Calculated properties

## BeCdSSe in Pmm2
TASK results
electron effective mass m*: 0.26 m_0

## SnGe3C8 in P3m1
DFT (r2SCAN) results
DOS within ~0.4 eV of E_F: 0.050 states/eV per atom

## LaBrI2 in Cmcm, (010) biaxial strain, ε = +1.5%
HSE06+D3 results
computed energy band gap: 3.45 eV

## InAl4BiSb4 in Cm
PET-MAD-S 1.6+D3(BJ) (machine-learned potential) results
lowest zone-center optical phonon frequency (negative if imaginary): 40.50 1/cm

## Ru in R-3m
DFT-PBEsol results
remark: without LO-TO splitting
maximum zone-center phonon frequency (no LO-TO splitting): 271 1/cm

## YNbO4 in P2/c
hybrid DFT (HSE06) results
volume per atom: 12.1 Å³/atom
expt.: YNbO4 (C2/c): volume = 12.22 Å³/atom (diffraction)

## Hf3CO2 in Immm, -2% biaxial strain in the (001) plane
DFT-PBEsol results
DOS within ~0.2 eV of E_F: 0.284 states/eV per atom
strain energy E_s: 11.26 meV atom⁻¹
average in-plane stress (tensile positive): -7.973 GPa

## AuCu3Zn4 in P4/mmm, +4.5% shear strain between [100] and [001]
TM results
computed energy band gap: 0.00 eV

## Na2Rh in Fm-3m, at 2 GPa
SCAN results
volume per atom: 23.7 Å³/atom

## LaIr2Al2 in I4/mmm
hybrid DFT (HSE06) results
computed energy band gap: 0.00 eV

## Ga2Al3P5 in Cm, fixed Ga2Al3As5 cell
DFT (r2SCAN) results
remark: without LO-TO splitting
maximum zone-center phonon frequency (no LO-TO splitting): 394 1/cm

## 2H-WS2 in P63/mmc, -2% biaxial strain in the (0001) plane
rev-vdW-DF2 results
computed direct band gap: 2.097 eV
expt.: unstrained WS2 (P63/mmc): smallest direct gap = 1.98 eV (300 K, A exciton transition energy, exciton binding not added)

## BaAg2Ga2 in I4/mmm
r²SCAN+SOC results
DOS within ~0.2 eV of E_F: 0.501 states/eV per atom

## α-SnS, ε_[001] = -2%, uniaxial
HISS results
computed energy band gap: 1.53 eV
expt.: unstrained SnS (orthorhombic, Pnma): band gap = 1.08 eV (single crystal, 300 K, indirect, optical absorption)

## SrCaN4 in C2
DFT-PBEsol results
lowest zone-center optical phonon frequency (negative if imaginary): 142.8 1/cm

## MgLaSn in I4/mmm
HISS results
remark: doubtful: the average over energy may be far from the value at the Fermi level itself, and can even change the other way
DOS within ~0.2 eV of E_F: 0.400 states/eV per atom